Simulation summary

Task: estimate the DFT-PBEsol result for Fe₂Co in P3̄m1 (-1.2% (0001) biaxial strain).
Answer: lattice constant a 3.907 Å, lattice constant c 2.455 Å, density 8.731 g/cm³, mean distance to the nearest neighbour 2.397 Å, shortest distance from Co to its first shell of neighbours 2.397 Å and longest distance from Co to its first shell of neighbours 2.455 Å

Measurements on unstrained NbSe2 (2H, P63/mmc) find a = 3.45 Å and a density of 6.3 g/cm³.
Task: estimate the r²SCAN+D3(BJ) result for 2H-NbSe₂ (+2% uniaxial strain parallel to [112̄0]).
Answer: lattice constant a 3.458 Å, lattice constant c 12.86 Å, density 6.171 g/cm³, mean distance to the nearest neighbour 2.593 Å, shortest distance from Se to its first shell of neighbours 2.593 Å and longest distance from Se to its first shell of neighbours 2.609 Å

Q: What does DFT-r2SCAN give for V₁₁Mo in Immm (+1.5% uniaxial strain parallel to [010])?
A: The lattice constant a is 4.194 Å, the lattice constant b is 6.081 Å, the lattice constant c is 12.71 Å, the density is 6.725 g/cm³, the mean distance to the nearest neighbour is 2.565 Å and the shortest distance from V to its first shell of neighbours is 2.543 Å.

Task: estimate the DFT-r2SCAN result for VCoGe in Pnma (+1% (100) biaxial strain).
Answer: lattice constant a 5.966 Å, lattice constant b 3.668 Å, lattice constant c 6.970 Å, density 7.947 g/cm³, mean distance to the nearest neighbour 2.387 Å and shortest distance from Ge to its first shell of neighbours 2.310 Å

Q: What does DFT-PBEsol give for CoPtCu₅ in Cm?
A: The lattice constant a is 10.95 Å, the lattice constant b is 2.611 Å, the lattice constant c is 6.227 Å, the density is 11.44 g/cm³, the mean distance to the nearest neighbour is 2.496 Å and the β of the conventional cell is 111.2 °.

Task: estimate the DFT-r2SCAN result for ordered VSi₀.₅Ge₀.₅ in Fm3̄m (P = 12 GPa).
Answer: lattice constant a 5.872 Å, density 6.646 g/cm³, mean distance to the nearest neighbour 2.543 Å and mean distance from the V site to its 8 nearest neighbours 2.543 Å

Experimentally, V2GaC (P63/mmc) has a = 2.93, c = 12.84 Å (MAX phase) and a density of 6.39 g/cm³ (theoretical density from lattice parameters).
Q: What does DFT-r2SCAN give for MAX-phase V₂GaC?
A: The lattice constant a is 2.917 Å, the lattice constant c is 12.79 Å, the density is 6.471 g/cm³ and the mean distance to the nearest neighbour is 2.180 Å.

Q: What does HSE06+D3 give for C₆H₈P₂O₄S in P2₁/m (remark: doubtful: two programs disagree under rVV10)?
A: The lattice constant a is 6.998 Å and the lattice constant b is 6.634 Å.

Task: estimate the DFT-r2SCAN result for HfWO5 in Pm.
Answer: lattice constant a 6.404 Å, lattice constant b 3.775 Å, lattice constant c 7.418 Å, density 8.193 g/cm³, mean distance to the nearest neighbour 1.892 Å and β of the conventional cell 91.50 °

Task: estimate the DFT-PBEsol result for UIr₂Ge₂ in I4/mmm (+2% (001) biaxial strain) (remark: not the ground state).
Answer: lattice constant a 4.144 Å, lattice constant c 10.17 Å, density 14.60 g/cm³, mean distance to the nearest neighbour 2.584 Å, shortest distance from Ge to its first shell of neighbours 2.408 Å and longest distance from Ge to its first shell of neighbours 2.467 Å

As measured, unstrained RbPrSe2 (R-3m) has a = 4.352, c = 23.655 Å (153 K, diffraction).
Task: estimate the DFT-PBEsol result for RbPrSe₂ in R3̄m (+0.8% (101̄0) biaxial strain).
Answer: lattice constant a 4.307 Å, lattice constant c 23.75 Å, density 4.992 g/cm³, mean distance to the nearest neighbour 3.069 Å, shortest distance from Rb to its first shell of neighbours 3.448 Å and longest distance from Rb to its first shell of neighbours 3.452 Å

Task: estimate the DFT-PBEsol result for HgPbSSe in P2/m.
Answer: lattice constant a 7.654 Å, lattice constant b 4.463 Å, lattice constant c 8.075 Å, β of the conventional cell 102.5 °, shortest distance from Se to its first shell of neighbours 2.412 Å and longest distance from Se to its first shell of neighbours 2.412 Å

Task: estimate the DFT-HSE06 result for Sr₆TeS₄Se in C2/m.
Answer: lattice constant a 7.596 Å, lattice constant b 13.14 Å, lattice constant c 7.592 Å, density 4.008 g/cm³, mean distance to the nearest neighbour 3.013 Å and β of the conventional cell 109.8 °

Task: estimate the DFT-r2SCAN result for Nb₆NiAu in Pm3̄.
Answer: lattice constant a 5.148 Å, density 9.898 g/cm³ and mean distance to the nearest neighbour 2.605 Å

Task: estimate the DFT-r2SCAN result for CrRh₃ in Pm3̄m (+1.2% uniaxial strain parallel to [111]).
Answer: lattice constant a 3.800 Å, density 10.91 g/cm³, mean distance to the nearest neighbour 2.675 Å, shortest distance from Cr to its first shell of neighbours 2.675 Å, longest distance from Cr to its first shell of neighbours 2.700 Å and mean transverse strain -0.207 %

Experimentally, C5H7N11O6 (P-1) has a = 6.843, b = 7.191, c = 12.012 Å (single crystal, 150 K, single-crystal X-ray diffraction, on the paper's own axes).
Task: estimate the rVV10 result for C5H7N11O6 in P-1 (at 4 GPa).
Answer: lattice constant a 6.281 Å, lattice constant b 6.957 Å, lattice constant c 11.69 Å, density 2.120 g/cm³, mean distance to the nearest neighbour 1.184 Å and shortest distance from H to its first shell of neighbours 1.023 Å

Q: What does DFT-r2SCAN give for Ga₄N₃F₃ in Cm?
A: The lattice constant a is 12.46 Å, the lattice constant b is 3.192 Å, the lattice constant c is 5.692 Å, the density is 5.629 g/cm³, the mean distance to the nearest neighbour is 1.928 Å and the β of the conventional cell is 99.88 °.

Q: What does r²SCAN+D3(BJ) give for TiMo₂TaS₈ in P6̄m2 (+0.8% uniaxial strain parallel to [11̄00])?
A: The lattice constant a is 3.264 Å, the lattice constant c is 24.38 Å, the density is 5.028 g/cm³, the mean distance to the nearest neighbour is 2.423 Å, the shortest distance from S to its first shell of neighbours is 2.411 Å and the longest distance from S to its first shell of neighbours is 2.455 Å.

Task: estimate the DFT-r2SCAN result for Co₆Sn₅Al in Cmmm (+1.2% (010) biaxial strain).
Answer: lattice constant a 4.405 Å, lattice constant b 12.91 Å, lattice constant c 6.224 Å, density 9.139 g/cm³, mean distance to the nearest neighbour 2.616 Å and shortest distance from Co to its first shell of neighbours 2.591 Å

Measurements on unstrained Ti0.5Zr0.5O2 (orthorhombic, Pbcn) find a density of 5.15 g/cm³ (theoretical density from unit cell).
Task: estimate the DFT-r2SCAN result for ordered Ti₀.₅Zr₀.₅O₂ in C2/m (+3% uniaxial strain parallel to [001]).
Answer: lattice constant a 12.63 Å, lattice constant b 3.843 Å, lattice constant c 7.021 Å, density 4.166 g/cm³, mean distance to the nearest neighbour 1.916 Å and shortest distance from Ti to its first shell of neighbours 1.837 Å

Q: What does DFT-r2SCAN give for ZrFe₆P₄ in P6̄m2?
A: The lattice constant a is 6.419 Å, the lattice constant c is 3.468 Å, the density is 7.381 g/cm³ and the mean distance to the nearest neighbour is 2.253 Å.

Q: What does r²SCAN+D3(BJ) give for ordered Sn₀.₅Ge₀.₅Bi₂Te₄ in Cm (+1.5% uniaxial strain parallel to [010])?
A: The lattice constant a is 28.33 Å, the lattice constant b is 4.426 Å, the lattice constant c is 7.526 Å, the density is 7.230 g/cm³, the mean distance to the nearest neighbour is 3.023 Å and the shortest distance from Bi to its first shell of neighbours is 3.044 Å.

Q: What does DFT-r2SCAN give for W₅Mo₇ in P2/m (-1% (001) biaxial strain)?
A: The lattice constant a is 5.418 Å, the lattice constant b is 4.434 Å, the lattice constant c is 7.813 Å, the density is 14.08 g/cm³, the mean distance to the nearest neighbour is 2.708 Å and the shortest distance from Mo to its first shell of neighbours is 2.706 Å.

Q: What does DFT-r2SCAN give for Mg₄Zn₃O₇ in R3̄m?
A: The lattice constant a is 2.993 Å, the lattice constant c is 51.26 Å, the density is 5.076 g/cm³, the mean distance to the nearest neighbour is 2.106 Å, the shortest distance from Zn to its first shell of neighbours is 2.131 Å and the longest distance from Zn to its first shell of neighbours is 2.139 Å.